Calculated properties

PBE run on (0 0 1)-oriented monoclinic ordered Ge₀.₅Si₀.₅O₂ surface [P2₁/c, no. 14], film thickness 9.4 Å finished: ionization energy = 7.10 eV
PBE run on (101̄0)-oriented rhombohedral ZnGeN₂ surface [R3̄m, no. 166], film thickness 3.5 Å finished: mean distance to the nearest neighbour = 1.925 Å, distance between the film's outermost nuclei = 3.207 Å, shortest distance between two atoms = 1.805 Å
PBEsol run on cubic Ca₃NSb [Pm3̄m, no. 221] finished: lattice constant a = 4.810 Å; vs experiment: a = 4.854 Å (cubic antiperovskite)
PBE run on (0 0 1)-oriented cubic KBH₄ surface [F4̄3m, no. 216], film thickness 10.0 Å finished: ionization energy = 6.68 eV
PBEsol run on rhombohedral SrTiO₃ [R3m, no. 160] finished: lattice constant a = 5.507 Å, lattice constant c = 6.752 Å
PBE run on ordered GaTe₀.₅Se₀.₂₅S₀.₂₅, sheet finished: mean distance to the nearest neighbour = 2.493 Å, height between the outermost atoms = 5.140 Å, lattice constant a = 3.945 Å, lattice constant b = 6.780 Å, mean distance from Ga to its 4 nearest neighbours = 2.543 Å
vdW-DF-C09 run on orthorhombic ordered TaAs₀.₅P₀.₅ [Imm2, no. 44] (remark: doubtful: it includes the strain energy of another functional's geometry) finished: formation energy = -0.74 eV/atom
r2SCAN+D3(BJ) run on trigonal TaWS₄ [P3̄m1, no. 164], nitrogen dopant on a sulfur site (site 4 of 4), site fraction 1/24 finished: density of states within about 0.4 eV of the Fermi level = 0.318 states/eV per atom
PET-OMat-S (machine-learned potential) run on C54-TiSi₂ finished: volume = 14.1 Å³/atom; vs experiment: volume 14.14 Å³/atom (diffraction)
PW91 run on monoclinic ordered Si₀.₅Ge₂.₅N₄ [Pm, no. 6], neutral germanium monovacancy (site 1 of 5), supercell of 28 atoms finished: net spin moment of the cell = 4 μB, largest spin moment on one atom = 0.376 μB
r²SCAN run on monoclinic In₃GaGeTe₅ [C2, no. 5], bismuth dopant on a tellurium site (site 5 of 5), site fraction 1/15 finished: substitution energy = 0.71 eV
MACE-MPA-0 (machine-learned potential) run on monoclinic In₂ScGa₃N₆ [Cm, no. 8] (remark: doubtful: the cell and its end members may not have kept one structure) finished: energy of mixing from InGa2N3 and InSc2N3 in the Cm structure = 35.06 meV/atom
r²SCAN run on monoclinic Hf₄CN₃ [C2/m, no. 12] (remark: doubtful: it includes the strain energy of another functional's geometry) finished: formation energy = -1.75 eV/atom
rev-vdW-DF2 run on monoclinic SnPtSe₄ [P2/m, no. 10] (remark: doubtful) finished: density of states within about 0.2 eV of the Fermi level = 0.086 states/eV per atom
PBEsol+D3 run on GaAlO3 [R3c], (11-20) surface, 4.9 Å film finished: electron affinity = 4.93 eV
RPBE run on (0 1 0)-oriented monoclinic HfO₂ surface [P2₁/c, no. 14], film thickness 10.3 Å (remark: doubtful: it includes the strain energy of another functional's geometry) finished: surface energy = 2.33 J/m2